Al5As3GaSb3 in Pm, uniaxial strain ε = +1% along [001] | PET-MAD-S 1.6+D3(BJ) (machine-learned potential) | V/N 25.8 Å³/atom
GaInPSb in P3m1 | DFT (PBEsol) | V/N 26.9 Å³/atom
ordered Cd0.2Zn0.8S in R3m | Stillinger-Weber (force field) | V/N 20.7 Å³/atom
AuRb in Pm-3m, +0.75% (001) biaxial strain | RPBE | V/N 43.1 Å³/atom [observed: unstrained AuRb (Pm-3m): volume 34.64 Å³/atom (diffraction)]
AuNiSi4 in P4/mmm, at p = 1.5 GPa | PET-OMat-S (machine-learned potential) | V/N 15.8 Å³/atom
PbSe2Zn in R-3m, -1.2% (0001) biaxial strain | SevenNet-l3i5 (machine-learned potential) | V/N 23.9 Å³/atom
tetragonal rutile O2Sn | DFT-LDA | V/N 11.9 Å³/atom [observed: volume 11.92 Å³/atom (diffraction)]
As2BGa in P-4m2 | revPBE | V/N 18.9 Å³/atom
ordered In0.5Al0.5P in P-4m2, uniaxial strain ε = +1% along [110] | GFN1-xTB (tight binding) | V/N 23.8 Å³/atom
Ba3O9SrTa2 in P-3m1, +1% (11-20) biaxial strain | SevenNet-l3i5 (machine-learned potential) | V/N 16.3 Å³/atom [observed: unstrained Ba3O9SrTa2 (P63/mmc): volume 16.34 Å³/atom (diffraction)]
MoS2Se2Ti in P3m1, +4.5% (0001) biaxial strain | rVV10 | V/N 21.9 Å³/atom
Li2NbS6Ta in P4/m | DFT (PBEsol) | V/N 19.1 Å³/atom
CoSi in Pmmn | DFT (PBE) | V/N 11.2 Å³/atom
beta-CSi, -1.5% (110) biaxial strain | PET-OMat-S (machine-learned potential) | V/N 10.2 Å³/atom [observed: unstrained CSi (F-43m): volume 10.35 Å³/atom (diffraction)]
SiMoTa2O8 in P-4m2 | PET-OMat-S (machine-learned potential) | V/N 10.6 Å³/atom
CsCu2I3 in Cmcm | AM05 | V/N 35.2 Å³/atom [observed: volume 35.30 Å³/atom (diffraction)]